Formula	Space group	Case	Functional	Computed band gap E_g [eV]	experiment
ordered Sn0.25Si0.25Ge0.5(11-20) surface	R3m	8.2 Å film, hydrogen-capped	DFT-PBEsol	1.00	-
ZrSn3S8	P2/m	sheet, 1 layer	HSE06@PBE	1.81	-
YOI	P4/nmm	sheet, 2 layers	HSE06@PBE	4.63	-
LaNiBN(100) surface	P4/nmm	7.5 Å film	DFT-PBE	0.00	bulk LaNiBN (P4/nmm): band gap = 0 eV (a metal, no gap)
quartz-type germanium oxide	-	-	HSE06@PBE	4.86	band gap = 6.6 eV (hexagonal, quartz type)
SnSi2S3O3	P1	-	rSCAN	2.38	-
CoAgCu2Al6(11-20) surface	P3m1	8.3 Å film	DFT-PBEsol	0.00	-
TcNi	P4/mmm	-	DFT-PBE	0.00	-
CoAuAl3	P3m1	-	DFT (LDA)	0.00	-
hexagonal close-packed nickel(10-10) surface	-	6.4 Å film	vdW-DF-cx	0.00	bulk Ni (phase not stated): band gap = 0 eV (a metal, no gap)
MnNiAl2	P4/mmm	-	DFT-PBEsol	0.00	-
LiAg2Cd(110) surface	Fm-3m	7.0 Å film	r2SCAN+D3(BJ)	0.00	-
orthorhombic molybdic oxide	-	-	PBE0@PBE	4.04	band gap = 3.2 eV (orthorhombic alpha-MoO3)
PdNiBi2	P-3m1	-	DFT-PBE	0.00	-
MgAl4HfN6	Cm	-	DFT-HSE06	4.91	-
HfWO4	Cmmm	-	DFT-PBEsol	0.00	-